## alpha-Sr2VO4
r²SCAN+U results
volume: 13.3 Å³/atom
experiment: volume = 13.22 Å³/atom (diffraction)

## barium bismuth iron oxide (Ba2BiFeO6) [R-3m]
r²SCAN+U results
volume: 14.2 Å³/atom

## Cr2TaWO8 [P2]
r2SCAN results
volume: 10.7 Å³/atom

## potassium copper antimonide (K2CuSb) [Cmcm]
PBE results
volume: 33.4 Å³/atom

## magnesium tungsten oxide (MgWO4) [P63mc]
PBE results
volume: 26.8 Å³/atom
experiment: MgWO4 (P2/c): volume = 10.98 Å³/atom (diffraction)

## manganese silicide (Mn4Si) [I4/m]
r2SCAN results
volume: 13.3 Å³/atom

## hafnium cobalt boride (Hf3Co7B2) [R-3m]
PBE results
volume: 11.9 Å³/atom

## Sc-Tc compound ScTc [Pm-3m]
r2SCAN results
volume: 17.1 Å³/atom